Simulation summary

compound  symmetry  method  result  experiment
IrGe  Pnma  PBEsol  lattice constant a 5.556 Å; lattice constant b 3.548 Å; lattice constant c 6.259 Å  a = 5.611, b = 3.49, c = 6.281 Å (diffraction, on the paper's own axes)
D019 Mg0.75Cd0.25  -  HSE06+D3  lattice constant a 6.136 Å; lattice constant c 4.979 Å  a = 6.28, c = 5.08 Å (DO19)